Computed values

[DFT (PBEsol)] HfTiO4 [P21/m], (010) surface, 5.5 Å film: ionisation energy = 7.41 eV
[WC] Fe2PtPd [Pmmm], (110) surface, 6.5 Å film (remark: doubtful: it includes the strain energy of another functional's geometry): surface energy per unit area = 2.19 J/m2
[PBE+D3(BJ)] Cu2WS2Se2 [Cmm2] (remark: without LO-TO splitting): highest optical phonon frequency at Γ = 437 cm^-1
[DFT (PBEsol)] Ca3PI3 [I4132], neutral Cu interstitial, 28-atom cell (remark: doubtful): total magnetic moment per cell = 0.328 Bohr magnetons, highest spin magnetic moment among all atomic sites = 0.009 Bohr magnetons
[DFT-LDA] ZrTiSi4 [Amm2], (010) surface, 9.0 Å film: DOS within ~0.2 eV of EF = 0.509 states/eV per atom
[DFT (PBEsol)] AsNb4O16P3 [No. 1]: volume per atom = 13.0 Å^3/atom
[GLLB-SC] PbO (plumbous oxide) [No. 31], ultrathin sheet, 1 ML: calculated minimum direct band gap = 4.340 eV; vs observed: bulk PbO (P4/nmm): smallest direct gap = 2.84 eV (300 K, optical absorption)
[DFT-LDA] CoNiTi2O6 [R3]: DOS within ~0.4 eV of EF = 0.526 states/eV per atom, spin polarisation near the Fermi level = -88.69 %, highest spin magnetic moment among all atomic sites = 2.472 Bohr magnetons
[DFT (PBEsol)] alpha-quartz SiO2 [P3121], (0001) surface, 7.4 Å film (remark: doubtful: it includes the strain energy of another functional's geometry): surface energy per unit area = 2.29 J/m2; vs observed: SiO2 (quartz, P3121): mean surface energy = 0.78 J/m² (powder)
[PBE0@PBE] (010)-oriented ferroelectric sodium nitrite surface, 13.6 Å thick film: calculated band gap Eg = 4.64 eV; vs observed: bulk NaNO2 (Imm2): optical gap = 3.14 eV (293 K)
[vdW-DF-cx] (001)-oriented GeSi2 surface [No. 12], 3.8 Å slab, dangling bonds saturated with H (remark: doubtful: it includes the strain energy of another functional's geometry): surface energy referenced to the bulk and molecular H2 = 0.268 J/m2
[DFT-LDA] CuNiTi [No. 107]: DOS within ~0.2 eV of EF = 0.470 states/eV per atom, Fermi-surface average of vF = 3.587 10⁵ m/s
[PBE+D3] (010)-oriented BiSbSeTe2 surface [No. 8], 4.2 Å thick film: electron affinity χ = 3.32 eV
[HSE06@PBE] monoclinic zirconium(IV) oxide: calculated band gap Eg = 5.56 eV; vs observed: band gap = 5.3 eV
[DFT (PBE)] (110)-oriented GeSiTi surface [No. 22], 4.3 Å thick film: average distance from each atom to its closest neighbor = 2.518 Å, slab thickness d between the centres of the outermost atoms = 3.300 Å, shortest interatomic distance = 2.502 Å
[DFT (PBEsol)] Al3As3InP [No. 8]: volume per atom = 23.4 Å^3/atom
[r2SCAN meta-GGA] ordered In0.5Al0.5Sb [No. 115]: volume per atom = 32.2 Å^3/atom
[SevenNet-0+D3(BJ) (machine-learned potential)] InSb3SeTe5 [No. 6], ultrathin sheet, 1 ML: cleavage energy Ecl = 0.42 J/m2
[MS2] (001)-oriented rock-salt magnesium monosulfide surface, 12.9 Å thick film (remark: doubtful: it includes the strain energy of another functional's geometry): surface energy per unit area = 0.48 J/m2
[DFT (PBEsol)] 1T'-TaTe2 [C2/m], (010) surface, 5.4 Å film: work function φ = 5.08 eV
[DFT (PBE)] (110)-oriented B2 RuSc surface [No. 221], 18.2 Å thick film: DOS within ~0.2 eV of EF = 0.963 states/eV per atom
[r²SCAN+rVV10] TaMoSe4 [Pmmn] (remark: doubtful): DOS within ~0.4 eV of EF = 0.453 states/eV per atom
[r2SCAN meta-GGA] CrMo3N4 [No. 164], In_{Cr} defect, substituted fraction x = 1/4: energy of substitution = 3.35 eV
[LDA (VWN)] SSeW [No. 164], ultrathin sheet, 1 ML (remark: doubtful: it includes the strain energy of another functional's geometry): cleavage energy Ecl = 0.22 J/m2